[PBE] HfTaC2(110) surface in P4/mmm, 11.3 Å thick film (remark: doubtful: it includes the strain energy of another functional's geometry): surface energy = 1.54 J/m²
[PBEsol+D3(BJ)] cubic BaCl2(110) surface, 10.3 Å thick film: ionization potential = 6.01 eV
[PBE] MgZnO2(11-20) surface in R-3m, 7.4 Å thick film: surface energy = 2.01 J/m²
[PBEsol] WC-type MoN(11-20) surface, 5.7 Å thick film: mean distance to the nearest neighbour = 2.074 Å, distance between the film's outermost nuclei = 4.117 Å, shortest distance between two atoms = 2.044 Å
[PBEsol] Ga13C2 in R-3m, H_i^{0}, 30-atom cell, Ga-rich growth conditions (remark: doubtful: a reported test of magnetic order or of stability may not show what is said of it): defect formation energy = 0.02 eV
[r²SCAN] Ga6AlP2As5 in R3m, Se substituting for P (next to 4 Ga), 16.7% Se: lattice constant a = 3.991 Å, lattice constant c = 67.99 Å, mean distance from the doped site to its 4 nearest neighbours = 2.570 Å, change in volume per atom = 1.379 %
[HSE06@PBE] Bi2Sb2SeTe5 in Cm: theoretical smallest direct gap = 0.329 eV
[r²SCAN] SrCaTi2O6(100) surface in I-42m, 8.2 Å thick film: ionization potential = 6.39 eV
[LDA] Ga2TeSe in P63mc, sheet, 3 layers (remark: doubtful): ionization potential = 4.66 eV
[LDA] MnFe(110) surface in P4/mmm, 6.9 Å thick film (remark: doubtful): work function = 4.39 eV
[WC] Si(110) surface in Ia-3, 7.0-Å-thick slab passivated with hydrogen (remark: doubtful: it includes the strain energy of another functional's geometry): surface energy relative to the bulk and H2 molecules = 0.159 J/m²
[PBEsol] AuCuSn8(100) surface in C222, 12.9 Å thick film: density of states within about 0.2 eV of the Fermi level = 0.476 states/eV per atom
[HSE06] LiMnNbO4 in P4322: theoretical widest gap near the Fermi level = 3.655 eV, theoretical gap between filled and empty levels = 3.655 eV, largest spin moment on one atom = 4.547 μB
[PBEsol] Fe2Ni3 in C2/m, (100) surface, 7.2 Å film: mean distance to the nearest neighbour = 2.395 Å, distance between the film's outermost nuclei = 6.163 Å, shortest distance between two atoms = 2.369 Å
[r²SCAN] HfZrTiN3 in P3m1: lattice constant a = 3.159 Å, lattice constant c = 7.691 Å
[LDA] ScTlS2 in P63/mmc, (11-20) surface, 3.7 Å film: theoretical band gap = 2.42 eV [observed: bulk ScTlS2 (P63/mmc): band gap 1.51 eV (optical)]
[optB88-vdW] CdI2-type HfS2, nanosheet, 4 ML: theoretical smallest direct gap = 1.967 eV
[HSE06+D3(BJ)-ATM] YSc3InN5 in I4mm: theoretical widest gap near the Fermi level = 1.174 eV, theoretical gap between filled and empty levels = 1.174 eV
[PW91] hcp Ru in P63/mmc: theoretical band gap = 0.00 eV [observed: band gap 0 eV (a metal, no gap)]
[PBEsol] Ti2Ga(10-10) surface in P63/mmc, 3.9 Å thick film: density of states within about 0.2 eV of the Fermi level = 2.088 states/eV per atom
[LDA] In in Im-3m, (111) surface, 8.6 Å film (remark: doubtful): density of states within about 0.2 eV of the Fermi level = 0.386 states/eV per atom
[SevenNet-0 (machine-learned potential)] In2GaAl3P3N3 in Cm: bulk modulus = 82 GPa
[r²SCAN] tetragonal GeO2(100) surface, 8.9 Å thick film (remark: doubtful: it includes the strain energy of another functional's geometry): surface energy = 1.23 J/m²
[WC] TaNbN2(100) surface in Imm2, 7.4 Å thick film: theoretical band gap = 0.00 eV